Compound & Symmetry & System & Theory & Remark & Theoretical smallest direct gap [eV] & experimental value \\
\hline
CsRbTeF6 & P3 & - & r2SCAN & - & 5.269 & - \\
Al2CS & I-42d & - & HSE06 & - & 2.531 & - \\
Sc$_{2}$InN$_{3}$ & No. 164 & - & DD-PBE0 & - & 2.867 & - \\
Mg2Cd3S4Se & R3m & +1.5% biaxial strain in the (10-10) plane, other dimensions held & TASK & - & 2.621 & - \\
HgZnS2 & I-42d & at 4.5 GPa & HSE06 & - & 1.765 & - \\
CsAuF$_{6}$ & No. 166 & (0001)-plane biaxial strain: -0.5% & SCAN+rVV10 & - & 2.940 & - \\
ordered AlP$_{0.6}$Sb$_{0.4}$ & No. 160 & -4.5% biaxial strain in (10-10), no Poisson relaxation & HSE06 & doubtful: the gap is so narrow that the bands may be crossed or inverted & 0.971 & - \\
ordered Sn$_{0.25}$Si$_{0.75}$O$_{2}$ & No. 47 & same cell size and shape as GeSi$_{3}$O$_{8}$ & HSE06 & - & 6.442 & - \\
Ga$_{3}$AlBAs$_{5}$ & No. 160 & - & PBEsol & doubtful: the gap is so narrow that the bands may be crossed or inverted & 0.025 & - \\
InGa$_{4}$Al$_{2}$Sb$_{7}$ & No. 160 & - & HSE06 & - & 0.738 & - \\
CsCuCdTe$_{2}$ & No. 67 & - & r2SCAN & - & 2.318 & - \\
NaRhSe$_{2}$ & No. 164 & - & HSEsol & - & 1.765 & - \\
CdBe2S2Se & C222 & - & DD-PBE0 & - & 2.652 & - \\
Rb$_{4}$Li$_{2}$BiSb & No. 38 & uniaxial strain ∥ [001]: +1.5% & mTASK & - & 2.966 & - \\
β-SbO$_{2}$ & No. 15 & - & SCAN+rVV10 & - & 2.748 & SbO2 (Pna21): band gap 3.26 eV (powder, UV-vis absorption at room temperature) \\
tetradymite-type Bi2Te2Se & R-3m & +3% uniaxial strain along [1-100] & r2SCAN+D3(BJ)-ATM & - & 0.403 & Bi2Te2Se (R-3m): band gap 0.3 eV (n-type) \\